Computed values

orthorhombic InAlN2 (space group Pna2_1)
functional: DD-RSH-CAM with spin-orbit coupling
calculated band gap: 3.18 eV
experimental value: Al0.5In0.5N (alloy, wurtzite, P63mc): optical gap 2.56 eV (film, sputtered on sapphire, degenerate n-type 10^20-10^21 cm-3, Burstein-Moss shifted)

ThFeAsN (space group P4/nmm)
functional: r2SCAN meta-GGA
calculated band gap: 0.29 eV

rhombohedral barium fluorogermanate (space group R-3m)
functional: HSE06 hybrid DFT
calculated band gap: 8.51 eV

monoclinic cadmium(II) thiocyanate (space group Pm)
functional: HSE06 hybrid DFT
calculated band gap: 3.69 eV

HgScSI (space group Pmmn)
functional: HSE06 hybrid DFT
calculated band gap: 0.00 eV

SrScO(BO3) (space group Pnma)
functional: r2SCAN meta-GGA
calculated band gap: 4.61 eV

monoclinic diindium triselenide (space group C2)
functional: HSE06+D3
calculated band gap: 1.11 eV
experimental value: In2Se3 (α): band gap 1.35 eV

rhombohedral indium(II) telluride (space group R3m)
functional: HSE06 hybrid DFT
calculated band gap: 1.02 eV
experimental value: InTe (I4/mcm): band gap 0.22 eV (polycrystal, optical absorption)

orthorhombic K2CuNbS4 (space group Fddd)
functional: HSE06 hybrid DFT
calculated band gap: 2.99 eV

tetragonal thallium indium telluride
functional: HSE06 hybrid DFT
calculated band gap: 0.96 eV
experimental value: band gap 0.86 eV (indirect)

rhombohedral Na2LuInO4 (space group R-3m)
functional: HSE06 hybrid DFT
calculated band gap: 3.78 eV

tetragonal Ba3Cu2(CN2)N2 (space group P-4m2)
functional: r2SCAN meta-GGA
calculated band gap: 0.37 eV

orthorhombic SiSe2 (space group Ibam)
functional: HSE06 hybrid DFT
calculated band gap: 2.69 eV
experimental value: SiSe2 (phase not stated): band gap 2.4 eV

tetragonal Zr3GeO8 (space group I-42m)
functional: DD-r2SCANH with spin-orbit coupling
calculated band gap: 6.48 eV

monoclinic calcium iodate (space group P2_1)
functional: G0W0 with spin-orbit coupling
calculated band gap: 6.30 eV

monoclinic Cs3MoN3 (space group C2/m)
functional: HSE06 hybrid DFT
calculated band gap: 2.22 eV

orthorhombic RaPb2F6 (space group Immm)
functional: HSE06 hybrid DFT
calculated band gap: 5.76 eV

Ca2YH2F5 (space group Imm2)
functional: HSE06 hybrid DFT
calculated band gap: 3.74 eV

monoclinic TlIF (space group C2/m)
functional: HSE06 hybrid DFT
calculated band gap: 2.60 eV

monoclinic lithium tetrachloroiodate (space group C2/c)
functional: HSE06 hybrid DFT
calculated band gap: 3.20 eV

beta-BaCu4S3
functional: r2SCAN meta-GGA
calculated band gap: 0.78 eV

tetragonal CuAl3As2Se2 (space group P-4m2)
functional: HSE06 hybrid DFT
calculated band gap: 2.03 eV

orthorhombic KYHgTe3 (space group Cmcm)
functional: r2SCAN+rVV10
calculated band gap: 1.24 eV

cubic Pr2CuTl (space group Fm-3m)
functional: r2SCAN meta-GGA
remark: 4f levels left out
calculated band gap: 0.00 eV